compound & symmetry & case & expt. & theory & remark & result \\
\hline
Au2PtZn4 & R-3m & - & - & MS-B86bl & - & density of states within about 0.2 eV of the Fermi level 0.217 states/eV per atom \\
Ni-Au-In compound Ni2AuIn & P4/mmm & - & - & LDA & doubtful: the average over energy may be far from the value at the Fermi level itself, and can even change the other way & density of states within about 0.2 eV of the Fermi level 0.304 states/eV per atom \\
cobalt gallium germanide (Co3Ga2Ge) & Cmmm & +3.6% shear strain between [100] and [001] & - & LDA & - & density of states within about 0.2 eV of the Fermi level 0.675 states/eV per atom; spin polarisation near the Fermi level 21.14 %; largest spin moment on one atom 0.400 μB \\
Hf-Ir-Rh-In compound HfIrRhIn & I-4m2 & - & - & r2SCAN & - & density of states within about 0.2 eV of the Fermi level 0.235 states/eV per atom; mean Fermi velocity 7.989 10⁵ m/s; Drude plasma energy (mean over directions) 4.947 eV; Drude plasma energy (along c) 8.149 eV; resistivity times mean free path, ρλ (mean over directions) 16.98 10⁻¹⁶ Ω m²; resistivity times mean free path, ρλ (in the basal plane) 111.4 10⁻¹⁶ Ω m² \\
WGe2 & I4/mmm & +1% uniaxial strain along [110] & - & SCAN & - & density of states within about 0.2 eV of the Fermi level 0.172 states/eV per atom; mean Fermi velocity 4.745 10⁵ m/s \\
HfSnS2Te2 & P3m1 & +2% uniaxial strain along [11-20] & - & SCAN & - & density of states within about 0.2 eV of the Fermi level 0.187 states/eV per atom \\
HfRuIrTl & F-43m & on the lattice of HfRuIrAl & - & WC & - & density of states within about 0.2 eV of the Fermi level 0.132 states/eV per atom \\
palladium nickel silicide (PdNiSi) & P4/nmm & on the lattice of PdNiGe & - & HSE06 & - & density of states within about 0.2 eV of the Fermi level 0.120 states/eV per atom \\
strontium copper silicide (SrCu2Si2) & I4/mmm & - & - & HSE06 & - & density of states within about 0.2 eV of the Fermi level 0.266 states/eV per atom \\
K2SeO4 & I4/mmm & on the lattice of K2TeO4 & - & TM & - & density of states within about 0.2 eV of the Fermi level 0.246 states/eV per atom \\
LaTaSbO & P4/nmm & - & - & HSE06 & - & density of states within about 0.2 eV of the Fermi level 0.526 states/eV per atom \\
zirconium tungsten boride (ZrW2B2) & I4/mmm & - & - & TM & - & density of states within about 0.2 eV of the Fermi level 0.305 states/eV per atom \\
Zr2N2Te & P63/mmc & -2% biaxial strain in the (0001) plane & - & LDA & - & density of states within about 0.2 eV of the Fermi level 0.124 states/eV per atom \\
V-Ir-Rh compound VIrRh & P63/mmc & - & - & PBEsol & - & density of states within about 0.2 eV of the Fermi level 0.844 states/eV per atom; shear modulus (Hill average) 132.6 GPa; Young's modulus (Hill average) 346.9 GPa; elastic constant C11 514.0 GPa; elastic constant C12 243.7 GPa; elastic constant C13 162.3 GPa \\
Ag-Cu-Al compound AgCuAl & P-3m1 & on the lattice of PtCuAl & - & r2SCAN-L & - & density of states within about 0.2 eV of the Fermi level 0.216 states/eV per atom \\
ScMo2B6 & P6/mmm & - & - & r2SCAN-L & - & density of states within about 0.2 eV of the Fermi level 0.470 states/eV per atom \\
Zr3Cu2AuAl3 & P-62m & - & - & rMS-RPBEl & - & density of states within about 0.2 eV of the Fermi level 0.368 states/eV per atom \\
lutetium zirconium nitride (LuZr2N3) & P-3m1 & - & - & optB86b-vdW+U & - & density of states within about 0.2 eV of the Fermi level 0.261 states/eV per atom \\
Ti2SbS & R3m & - & - & OFR2 & - & density of states within about 0.2 eV of the Fermi level 0.668 states/eV per atom; mean Fermi velocity 3.734 10⁵ m/s \\
cadmium yttrium tin nitride (Cd2YSnN) & P4/mmm & - & - & LDA & - & density of states within about 0.2 eV of the Fermi level 0.259 states/eV per atom \\
Ti-Mo-Al compound TiMoAl2 & Imm2 & - & - & PBEsol & - & density of states within about 0.2 eV of the Fermi level 0.716 states/eV per atom; mean Fermi velocity 2.619 10⁵ m/s; shear modulus (Hill average) 57.53 GPa; Young's modulus (Hill average) 152.7 GPa; Drude plasma energy (mean over directions) 3.300 eV; resistivity times mean free path, ρλ (mean over directions) 16.26 10⁻¹⁶ Ω m² \\
Ni-Sn compound NiSn & P213 & - & - & r2SCAN & - & density of states within about 0.2 eV of the Fermi level 0.400 states/eV per atom \\
Ca-Ni-Zn-Al compound CaNi3ZnAl & P2/m & -1.5% uniaxial strain along [100], other dimensions held & - & r2SCAN & - & density of states within about 0.2 eV of the Fermi level 0.530 states/eV per atom; energy relative to the unstrained cell 1.975 meV/atom; uniaxial stress, positive in tension -2.926 GPa \\
beryllium mercury manganese selenide (BeHgMnSe3) & Imm2 & on the lattice of BeHgCdSe3 & - & PBEsol & - & density of states within about 0.2 eV of the Fermi level 0.016 states/eV per atom; largest spin moment on one atom 4.291 μB \\
La3P2S & Immm & - & - & LDA (VWN) & - & density of states within about 0.2 eV of the Fermi level 0.310 states/eV per atom \\
Mg-Pd compound MgPd5 & Cmmm & - & - & r2SCAN+SOC & - & density of states within about 0.2 eV of the Fermi level 0.968 states/eV per atom \\
Y-Ti-Zr compound YTiZr & P3m1 & on the lattice of YScZr & - & r2SCAN & - & density of states within about 0.2 eV of the Fermi level 1.801 states/eV per atom; mean Fermi velocity 2.061 10⁵ m/s; Drude plasma energy (mean over directions) 3.098 eV; Drude plasma energy (in the basal plane) 3.309 eV; Drude plasma energy (along c) 2.625 eV; resistivity times mean free path, ρλ (mean over directions) 12.61 10⁻¹⁶ Ω m² \\
rock-salt TaC & Fm-3m & -1.6% biaxial strain in the (110) plane & unstrained TaC (Fm-3m): plasma energy = 7.9 eV (fit to optical phase data) & r2SCAN & - & density of states within about 0.2 eV of the Fermi level 0.293 states/eV per atom; mean Fermi velocity 10.05 10⁵ m/s; Drude plasma energy (mean over directions) 8.571 eV; resistivity times mean free path, ρλ (mean over directions) 6.891 10⁻¹⁶ Ω m²; mean in-plane stress, positive in tension -11.43 GPa \\
CV2 & P-3m1 & +3% uniaxial strain along [0001] & - & r2SCAN & - & density of states within about 0.2 eV of the Fermi level 0.381 states/eV per atom; energy relative to the unstrained cell 12.56 meV/atom; uniaxial stress, positive in tension 12.29 GPa \\
Pt3Li2 & P-3m1 & - & - & r2SCAN & - & density of states within about 0.2 eV of the Fermi level 0.318 states/eV per atom; Drude plasma energy (mean over directions) 7.560 eV; Drude plasma energy (in the basal plane) 9.233 eV; Drude plasma energy (along c) 0.974 eV; resistivity times mean free path, ρλ (mean over directions) 8.883 10⁻¹⁶ Ω m²; resistivity times mean free path, ρλ (in the basal plane) 5.968 10⁻¹⁶ Ω m² \\
Ba-Al compound BaAl & I4/mmm & - & - & r2SCAN+rVV10 & - & density of states within about 0.2 eV of the Fermi level 0.836 states/eV per atom \\
Nb-Rh-Pt-Cu compound NbRhPtCu & I-4m2 & - & - & r2SCAN+SOC & - & density of states within about 0.2 eV of the Fermi level 0.407 states/eV per atom; mean Fermi velocity 5.720 10⁵ m/s \\